hexagonal MgLiP (No. 189) | PET-OMat-S (machine-learned potential) | mean atomic volume: 16 Å³ per atom
scandium aluminate perovskite (No. 62), +1.5% equibiaxial strain in (010), other strain components zero | GGA-PBEsol | energy difference ΔE with respect to the unstrained lattice: 6.485 meV per atom | average in-plane stress (tensile positive): 7.742 GPa
rock salt sodium iodide | GGA-PBE | electron effective mass m*: 0.27 m0
rhombohedral CuGaTi₂O₆ (No. 146), uniaxially strained by +0.8% along [11̄00] | GGA-PBE (remark: doubtful) | hole effective mass (harmonic mean over directions): 5.046 m0
cubic Mn₃InN (No. 221) | SCAN (remark: doubtful) | mean atomic volume: 13 Å³ per atom
monoclinic SiGeO₄ (No. 4), under biaxial strain of +1.5% in the (001) plane | GGA-PBE | a-axis length: 5.116 angstrom | lattice constant b: 8.664 angstrom | cell parameter along the c axis: 5.144 angstrom | mass density: 2.766 g cm⁻³ | mean nearest-neighbor separation: 1.648 angstrom | shortest Si nearest-neighbour distance: 1.617 angstrom
monoclinic Sn₃S₂Se (No. 12) | rev-vdW-DF2 | a-axis length: 11.63 angstrom | lattice constant b: 4.141 angstrom | cell parameter along the c axis: 12.49 angstrom | mass density: 5.513 g cm⁻³ | mean nearest-neighbor separation: 2.652 angstrom | β (conventional cell): 90.09 °
trigonal Zr₆CO (No. 149) | MACE-MPA-0 (machine-learned potential) | mean atomic volume: 19 Å³ per atom
wurtzite AlAs (P63mc), -3.6% uniaxial strain along [11-20] | PET-MAD-S 1.6 (machine-learned potential) | mean atomic volume: 22 Å³ per atom; vs experiment: unstrained AlAs (F-43m): volume 22.67 Å³/atom (diffraction)
gamma-germanium monotelluride | LDA (VWN) | calculated VBM–CBM gap: 0.4 eV; vs experiment: GeTe (R3m): optical gap 0.8 eV (crystalline, approximate absorption edge, probably Burstein-shifted above the true gap)
Ge₂SSe, sheet, biaxial in-plane strain ε = +1% | DFT-LDA | lowest zone-center optical phonon frequency (negative if imaginary): 74.44 1/cm
rhombohedral nickel dibromide (No. 166) | DFT-LDA | largest local spin magnetic moment μ_spin: 0.000 μB | arithmetic mean of the Voigt and Reuss shear moduli: 15.99 GPa | Young's modulus E in the Hill approximation: 41.45 GPa | elastic modulus C11: 94.89 GPa | elastic modulus C12: 30.01 GPa | elastic modulus C13: 14.72 GPa; vs experiment: ordered moment 2 μB (for Ni)
trigonal TaWMo₂N₄ (No. 156), uniaxially strained by +1% along [0001] | GGA-PBEsol | mean atomic volume: 10 Å³ per atom
trigonal WTiSTe₃ (No. 164) | SevenNet-l3i5 (machine-learned potential) (remark: doubtful: it includes the strain energy of another functional's geometry) | ΔH_f: -0.5 eV per atom
tetragonal CdHgSe₂ (No. 115) | r2SCAN meta-GGA | mean atomic volume: 29 Å³ per atom
NaCl-type scandium arsenide | GGA-PBE | mean atomic volume: 21 Å³ per atom; vs experiment: volume 20.39 Å³/atom (diffraction)
full-Heusler NbFe₂Al (No. 225) | GGA-PBE | calculated lowest direct bandgap: 0.270 eV
hexagonal Li₂MgGa (No. 194) | PET-MAD-S 1.6 (machine-learned potential) | arithmetic mean of the Voigt and Reuss shear moduli: 13.96 GPa | Young's modulus E in the Hill approximation: 36.52 GPa | elastic modulus C11: 73.71 GPa | elastic modulus C12: 36.63 GPa | elastic modulus C13: 3.17 GPa | elastic modulus C33: 61.61 GPa
orthorhombic Sc₄AlN₅ (No. 71), under biaxial strain of +2.4% in the (010) plane | HSE06 hybrid DFT | calculated VBM–CBM gap: 1.2 eV
rock salt hafnium mononitride | r2SCAN meta-GGA (remark: without LO-TO splitting) | ω_max(Γ): 500 1/cm
tetragonal Pb₂SnNbO₆ (No. 123) | DFT-LDA | mean atomic volume: 13 Å³ per atom
tetragonal LiCuO (No. 139) | GGA-PBE | a-axis length: 8.512 angstrom | cell parameter along the c axis: 3.873 angstrom | mass density: 4.094 g cm⁻³ | mean nearest-neighbor separation: 1.899 angstrom | shortest Cu nearest-neighbour distance: 1.864 angstrom | longest Cu bond length in the first coordination shell: 1.864 angstrom; vs experiment: a = 8.514, c = 3.809 Å (diffraction)
NbMoSe3Te (P3m1) | DFT-LDA | density of states N(E) averaged over approximately E_F ± 0.2 eV: 0.697 states/eV per atom
tetragonal Sr₂ScNbO₆ (No. 123) | GGA-PBEsol | calculated lowest direct bandgap: 0.872 eV
NbTi3Se8 (P-4m2), at 1 GPa | DFT-LDA | a-axis length: 4.366 angstrom | cell parameter along the c axis: 12.60 angstrom | mass density: 6.006 g cm⁻³ | mean nearest-neighbor separation: 2.530 angstrom | avg. NN distance at the Nb site (4 neighbors): 2.545 angstrom
rhombohedral PbHgTe₂ (No. 166) | PET-MAD-S 1.6 (machine-learned potential) | arithmetic mean of the Voigt and Reuss shear moduli: 5.44 GPa | Young's modulus E in the Hill approximation: 15.68 GPa | elastic modulus C11: 56.52 GPa | elastic modulus C12: 40.35 GPa | elastic modulus C13: 34.82 GPa | elastic modulus C33: 60.38 GPa
CsCdF2I (Pmmm), +0.5% biaxial strain in the (001) plane | PBE+D3(BJ) | electron effective mass m*: 0.35 m0
In2B2N3Sb (Cm) | GGA-PBE | avg. NN distance at the Sb site (3 neighbors): 2.768 angstrom
rhombohedral PdAu (No. 166), [11̄00] axis strained by +2.4%, remaining dimensions unchanged | EAM (force field) | energy difference ΔE with respect to the unstrained lattice: 6.158 meV per atom | stress along the uniaxial loading direction (positive for tension): 4.988 GPa
hexagonal Ir₁₁Ni (No. 187) | GFN1-xTB (tight binding) | mean atomic volume: 15 Å³ per atom
tetragonal La₂NiAl₈ (No. 123) | MS2 | density of states N(E) averaged over approximately E_F ± 0.4 eV: 0.379 states/eV per atom
trigonal WZrS₄ (No. 164) | r2SCAN meta-GGA | density of states N(E) averaged over approximately E_F ± 0.4 eV: 0.123 states/eV per atom